DFT-r2SCAN predicts that the (100) surface plane of CoFeSi [Pnma] has a surface energy of 1.7 J m⁻².
DFT-r2SCAN predicts that Ti3C2Sb2 [R-3m] has a net magnetization of 0.0 μB per atom.
DFT-r2SCAN predicts that vaterite-type LuBO3 [C2/c] has an atomic volume of 10 Å³/atom. In the lab, LuBO3 (R-3c) shows a volume of 11.31 Å³/atom (diffraction).
r2SCANh predicts that Ti16PtZn15O48 [P1] has a formation energy from the elements of -2.6 eV/atom.